DFT results

ilmenite IrMnO3; vdW-DF-cx (remark: not the ground state); net magnetic moment μ: 0.00 μB per atom
β-PbO2, under uniaxial strain of +1.5% in the [100] direction; r2SCAN meta-GGA; frequency of the lowest Γ-point optical mode (negative values denote imaginary frequencies): 52.98 cm^-1
MgGeO3 (C2/m, #12); MN12-L; calculated smallest direct gap: 3.683 eV [observed: MgGeO3 (Pbca): optical gap = 5.68 eV (polycrystal, 295 K, diffuse reflectance)]
Hf2RuTiO8 (hafnium ruthenium titanium oxide) (Cmmm, #65); HSE06 hybrid DFT; calculated bandgap: 1.89 eV
NiCo2Si3P6 (C2, #5), under biaxial strain of +1.2% in the (010) plane; r2SCAN meta-GGA; atomic volume: 16.7 Å^3/atom
BaCaAu4Si4 (Cmmm); GGA-PBEsol; ΔE_f: -0.52 eV per atom
CaMgSe2 (P4/mmm), -0.5% biaxial strain in the (100) plane; GLLB-SC; calculated bandgap: 3.45 eV
TiTaNb2Ge2 (titanium tantalum niobium germanide) (P4mm, #99); MS-B86bl; atomic volume: 16.9 Å^3/atom
intermetallic HfPdCuGa (F-43m, #216); GGA-PBEsol; density of states within about 0.2 eV of the Fermi energy: 0.359 states/eV per atom; mean magnitude of the group velocity on the Fermi surface: 5.158 10⁵ m/s; arithmetic mean of the Voigt and Reuss shear moduli: 23.12 GPa; Young's modulus (Voigt–Reuss–Hill average): 66.18 GPa; elastic constant C11: 169.5 GPa; elastic constant C12: 157.0 GPa
intermetallic Mg5InGa (P4/mmm, #123); HSE06 hybrid DFT (remark: doubtful: the k-mesh, or the interpolation on it, may be too coarse); density of states within about 0.2 eV of the Fermi energy: 0.273 states/eV per atom
La6Te4SO (C2/m, #12), at 4 GPa; r2SCAN meta-GGA; unit cell dimension a: 23.15 Å; lattice constant b: 4.180 Å; lattice parameter c: 7.281 Å; mass density: 6.902 g cm⁻³; average distance from each atom to its closest neighbor: 2.934 Å; minimum distance from O to its nearest neighbors: 2.637 Å
AcF2I (P-3m1, #164), under uniaxial strain of -2.4% in the [1-100] direction; r²SCAN+D3(BJ); average strain perpendicular to the loading direction: 0.706 %
Sc2InY3N6 (scandium indium yttrium nitride) (P-3m1, #164); r2SCAN meta-GGA; reciprocal of the direction-averaged inverse hole effective mass: 0.638 m_0
ordered CdS0.4Se0.2Te0.4 (C2/m, #12); MACE-MPA-0 (machine-learned potential); arithmetic mean of the Voigt and Reuss shear moduli: 18.40 GPa; Young's modulus (Voigt–Reuss–Hill average): 47.95 GPa; ν (Hill average): 0.303; longitudinal acoustic velocity (polycrystalline average): 3.186 km s⁻¹; shear sound speed (polycrystalline): 1.693 km s⁻¹; Debye temperature from elastic wave velocities: 193.0 K
intermetallic Y5RuAl4 (P4/mmm, #123); rev-vdW-DF2 (remark: doubtful: it includes the strain energy of another functional's geometry); ΔE_f: -0.46 eV per atom
ScInS2 (scandium indium sulfide) (R-3m, #166), under biaxial strain of -1% in the (0001) plane; SCAN0; calculated bandgap: 1.68 eV
TaTiC2 (tantalum titanium carbide) (Pmmn, #59); HSE12s+SOC; density of states within about 0.2 eV of the Fermi energy: 0.223 states/eV per atom
Y3O4Br (P4/mmm, #123); MACE-MPA-0 (machine-learned potential) (remark: without LO-TO splitting); highest optical phonon frequency at Γ: 546 cm^-1
intermetallic HfRh2Zn (Fm-3m, #225), using the HfAu2Zn cell parameters; PBEsol+DMFT; long-time d-shell moment in the paramagnet (maximum over sites): 0.038 μ_B; highest instantaneous on-site magnetic moment of the d electrons: 1.173 μ_B; quasiparticle mass enhancement: 1.059
intermetallic MgYIr2Ga2 (P-3m1, #164), under biaxial strain of +2% in the (0001) plane; GGA-PBEsol; calculated bandgap: 0.00 eV
intermetallic Ru3ZnAl4 (Pmmm, #47); GGA-PBEsol (remark: without LO-TO splitting); highest optical phonon frequency at Γ: 386 cm^-1
calcite-type ZnCO3, at 3 GPa; TPSS; calculated smallest direct gap: 4.895 eV
KNaSeO4 (I-4, #82); HSE06+BSE; E_B of the lowest-lying direct exciton: 3.006 eV; lowest bright exciton energy: 4.458 eV; BSE refractive index at 589 nm: 1.539
CdHg2TeSSe (P21); GAM; arithmetic mean of the Voigt and Reuss shear moduli: 12.85 GPa; Young's modulus (Voigt–Reuss–Hill average): 34.24 GPa; Γ-point frequency of the computational cell's topmost phonon branch: 223.5 cm^-1; excess enthalpy over a mechanical mixture of Cmc21 CdHg2S2Se and Cmc21 CdHg2Te2Se: 7.794 meV per atom; ν (Hill average): 0.333; longitudinal acoustic velocity (polycrystalline average): 2.844 km s⁻¹